DFT results

Formula; Symmetry; System; Method; Result; expt.
In2Ga3YN6; P3m1; -; HSE06@PBE; calculated bandgap energy 1.6 eV; -
Mg4YMn; Cmcm; -; GGA-PBE; "lattice parameter a 3.427 angstrom; cell length b 17.65 angstrom; lattice parameter c 9.124 angstrom"; -
chromium(III) oxychloride (CrOCl); -; 2D form; HSE; VBM depth below vacuum 7.4 eV; -
cubic tin telluride; -; -; r²SCAN+rVV10; volume 32 A^3/atom; volume 31.11 Å³/atom (diffraction)
PtNi3; Pmmm; -; LDA; heat of formation 0.0 eV/atom; -
hexagonal cesium cadmium bromide; -; -; HSE06@PBE; calculated lowest direct bandgap 4.030 eV; optical gap 4.1 eV (experimental value quoted from earlier work)
Pt2Al3; P-3m1; at 16 GPa; GGA-PBE; relative change in volume ΔV/V0 -8.221 %; -
CaGdCuO4; I4mm; -; GGA-PBEsol; volume 12 A^3/atom; -